Formula; Symmetry; Case; Theory; Remark; Result; experimental value
LiLaTe2; No. 156; -; PET-OMat-S (machine-learned potential); without LO-TO splitting; ω_max(Γ) 299 cm-1; -
CdN6; No. 5; -; r2SCAN; doubtful: two programs disagree under PBEsol; "length of lattice vector a 13.95 angstrom; lattice parameter b 5.420 angstrom; unit-cell edge length c 5.435 angstrom; maximum first-shell bond length around cadmium 2.592 angstrom"; -
HgSnSe; No. 67; -1% isotropic strain within the (001) plane; r²SCAN+rVV10; without LO-TO splitting; ω_max(Γ) 143 cm-1; -
La3CuSnSe7; P63; +2.4% biaxial strain in the (0001) plane; r2SCAN; -; perpendicular strain ε⊥ along the (0001) normal -2.494 %; -
Y4Cu2LiAgC2; I4/mmm; -; r2SCAN; -; volume 19.0 Å³ per atom; -
BaAuSi3; No. 107; -; HSE06; -; calculated bandgap energy 0.00 eV; -
CaCuTeF; No. 129; -0.75% isotropic strain within the (001) plane; r2SCAN; -; frequency of the lowest Γ-point optical mode (negative values denote imaginary frequencies) 40.70 cm-1; -
ordered CoGa0.5Al0.5; No. 225; -; PBEsol; -; room-temperature resistivity 5.4 μΩ-cm; -
CuSiP2; I-42d; -; LDA; without LO-TO splitting; ω_max(Γ) 468 cm-1; -
ordered Sc0.5Ga0.25Al0.25N; No. 12; -; PET-OMat-S+D3(BJ) (machine-learned potential); -; bulk modulus 218 GPa; -
TiTaNi; No. 69; -; revTPSS; -; calculated bandgap energy 0.00 eV; -
WGe2; I4/mmm; +2% biaxial strain in the (001) plane; r2SCAN; without LO-TO splitting; ω_max(Γ) 271 cm-1; -
CaMgZnAl; No. 216; -; HSE06; -; heat of formation -0.13 eV atom⁻¹; -
HfNiCuIn; No. 216; -; PBEsol; -; heat of formation -0.35 eV atom⁻¹; -
Ga3N2As; No. 119; -; r2SCAN; -; volume 14.6 Å³ per atom; -
MoTa2W3; P4/mmm; -; r²SCAN+SOC; -; average DOS within approximately ±0.2 eV of the Fermi level 0.409 states/eV per atom; -
Ni3Sn; No. 139; -; TM; -; calculated bandgap energy 0.00 eV; Ni3Sn (P63/mmc): band gap = 0 eV (a metal, no gap)
KHfF5; No. 71; -; r2SCAN; doubtful: two programs disagree under PBEsol; heat of formation -3.79 eV atom⁻¹; -
Cs2AuH; No. 166; -; WC; -; "hole effective mass mh* harmonically averaged over directions 0.470 m_e; isotropic shear modulus μ (Hill approximation) 4.70 GPa; Young's modulus (Voigt–Reuss–Hill average) 12.29 GPa; C11 14.31 GPa; C12 6.35 GPa"; -
ordered TiS0.5SeTe0.5; No. 156; -; rVV10; -; bulk modulus 36 GPa; -
CdMg3S2Te2; Pm; -0.75% biaxial strain in the (001) plane; PBEsol; without LO-TO splitting; ω_max(Γ) 347 cm-1; -
yttrium oxyfluoride (YOF); No. 216; lattice fixed to that of LaOF; PET-OMat-S (machine-learned potential); -; frequency of the lowest Γ-point optical mode (negative values denote imaginary frequencies) 88.97 cm-1; -
Cd7HgS8; P3m1; -; HSE06; -; calculated bandgap energy 1.68 eV; -
Ga6PAs4Sb; P3m1; -; HISS; -; volume 22.9 Å³ per atom; -